Simulation summary

GaAlInPtSc$_{4}$ (R3m, rhombohedral) / MACE-MPA-0 (machine-learned potential) / volume: 19.9 A^3/atom
rock salt HfN / DFT (r2SCAN) / volume: 11.6 A^3/atom; vs expt.: volume 11.53 Å³/atom (diffraction)
CS$_{2}$ (Cmce, orthorhombic), at 2 GPa / rVV10 / volume: 21.4 A^3/atom
SnGaIrCa (Cmc2$_{1}$, orthorhombic), at 0.5 GPa / DFT (r2SCAN) / volume: 20.5 A^3/atom
Ti (P6/mmm), +1% uniaxial strain along [0001] / GFN1-xTB (tight binding) / volume: 18.3 A^3/atom; vs expt.: unstrained Ti (P63/mmc): volume 17.66 Å³/atom (diffraction)
MgBaTe$_{2}$ (P4/mmm, tetragonal) / hybrid DFT (HSE06) / volume: 36.3 A^3/atom
Al$_{4}$LaY (F-43m, cubic) / mBEEF / volume: 21.1 A^3/atom
InGeBi (Cm, monoclinic) / PET-OMAD-S (machine-learned potential) / volume: 25.8 A^3/atom
Ca$_{2}$SrTe$_{3}$ (P-3m1, trigonal) / SCAN / volume: 34.1 A^3/atom
α-GaAgO$_{2}$, -0.8% [0001] uniaxial strain / LAK / volume: 12.5 A^3/atom; vs expt.: unstrained GaAgO2 (Pna21): volume 13.59 Å³/atom (293 K, diffraction)
PbMgSSe (R3m, rhombohedral), -2.4% [0001] uniaxial strain / DFT-PBEsol / volume: 22.7 A^3/atom
SnH$_{3}$BrClF (Pnma, orthorhombic) / HSE06+D3(BJ) / volume: 21.4 A^3/atom